DFT results

With r2SCAN, we obtain for In2Ti3Se6 [C2/m, no. 12] a V/N of 24.0 Å³ per atom.
With PBEsol, we obtain for Rh6Mn2B [Fm-3m, no. 225] a V/N of 12.9 Å³ per atom.
With r2SCAN, we obtain for NiRuLaAs2 [P4/nmm, no. 129] a V/N of 17.6 Å³ per atom.
Calculations on BaCrO4 [I41/amd] with PBEsol yield a V/N of 17.5 Å³ per atom. In the lab, BaCrO4 (Pnma) shows a volume of 15.38 Å³/atom (diffraction).
With PET-OMat-S (machine-learned potential), we obtain for Pt6Fe4WMo [I4/mmm, no. 139] a V/N of 14.5 Å³ per atom.
Calculations on RhSbS3 [P21/m] with r2SCAN+D3(BJ) yield a V/N of 20.5 Å³ per atom.
Calculations on SnPd2Sc2 [P4/mbm, no. 127] with PBEsol yield a V/N of 18.5 Å³ per atom.
With PET-OMat-S (machine-learned potential), we obtain for MgLiLa3Sr [I4/mmm, no. 139] a V/N of 35.4 Å³ per atom.
With r2SCAN+rVV10, we obtain for Ti3V3Pt2 [R32] a V/N of 14.6 Å³ per atom.
With PET-OMat-S (machine-learned potential), we obtain for Sn2Ge6S4Te3Se [Cm, no. 8] a V/N of 25.4 Å³ per atom.
Calculations on GaAlMn2Ge2 [Imma, no. 74] with LDA yield a V/N of 14.1 Å³ per atom.
With PET-OMat-S (machine-learned potential), we obtain for Bi4Ca4RbKCs2 [I4mm, no. 107] a V/N of 44.8 Å³ per atom.
Calculations on Au6Sr2Ba [P6/mmm, no. 191] with PET-OMat-S (machine-learned potential) yield a V/N of 27.5 Å³ per atom.
Calculations on GaO (gallium monoxide) [Immm, no. 71] with r2SCAN+rVV10 yield a V/N of 13.2 Å³ per atom.
Calculations on GaScMg [P63/mmc, no. 194] with MACE-MPA-0 (machine-learned potential) yield a V/N of 19.2 Å³ per atom.
With PBEsol, we obtain for Zr4Ca3SrO12 [P-42m, no. 111] a V/N of 13.1 Å³ per atom.
With r2SCAN, we obtain for CaAg2Sn2 [Fmmm] a V/N of 24.5 Å³ per atom.
With PET-MAD-S 1.6 (machine-learned potential), we obtain for In2Ca2SrGe [Cmcm, no. 63] a V/N of 30.3 Å³ per atom.
With r2SCAN, we obtain for GaNi4Fe3 [Fmmm, no. 69] a V/N of 11.4 Å³ per atom.
Calculations on NiCo2Fe4Mn3 [Pmmm, no. 47] with MEAM (force field) yield a V/N of 11.7 Å³ per atom.
With SevenNet-l3i5+D3(BJ) (machine-learned potential), we obtain for Al2Ga3InTe6 [Cm, no. 8] a V/N of 30.3 Å³ per atom.
With HSE06, we obtain for CdPbOCl2 [P21/c, no. 14] a V/N of 23.6 Å³ per atom.
With PBEsol, we obtain for Cu2LiNa2FrP2 [C2/m, no. 12] a V/N of 23.5 Å³ per atom.
Calculations on ZnSn2O3 [Pmmn, no. 59] with HSE06+D3 yield a V/N of 17.5 Å³ per atom.
Calculations on HgGeSe [Pmn21, no. 31] with PBEsol yield a V/N of 24.7 Å³ per atom.
Calculations on Bi5SbSe3Te6 [Cm, no. 8] with r2SCAN+D3(BJ) yield a V/N of 32.9 Å³ per atom.
With r2SCAN, we obtain for ScHg2RbTe4 [I222, no. 23] a V/N of 40.0 Å³ per atom.
With MACE-MPA-0 (machine-learned potential), we obtain for Ru2YAsP [Fmm2, no. 42] a V/N of 16.9 Å³ per atom.
With PBEsol, we obtain for AlB3PSb2As [Pm] a V/N of 17.5 Å³ per atom.
Calculations on MnCu4Se4 [I-42m, no. 121] with PBEsol yield a V/N of 18.7 Å³ per atom.
Calculations on Ni2Si (dinickel silicide) [P4/nmm, no. 129] with r2SCAN+rVV10 yield a V/N of 11.1 Å³ per atom. When Ni2Si (P63/mmc) is measured, the volume is 10.22 Å³/atom (diffraction).
With r2SCAN, we obtain for InPd3NiGd [R3m, no. 160] a V/N of 17.2 Å³ per atom.